Simulation summary

Compound & Space group & Method & Result & lab value \\
\hline
monoclinic BiNbO4 & P2/c, No. 13 & SevenNet-0+D3(BJ) (machine-learned potential) & enthalpy of formation -2.13 eV per atom & - \\
monoclinic Ga2Se3 & - & LDA & volume 23.9 Å^3/atom & volume 24.56 Å³/atom (diffraction) \\
monoclinic ZrTiTe4Br4 & C2, No. 5 & HSE06+D3(BJ) & theoretical bandgap energy 0.48 eV & - \\
tetragonal HfTiAl2 & P4/mmm, No. 123 & SevenNet-0 (machine-learned potential) & K0 114 GPa & - \\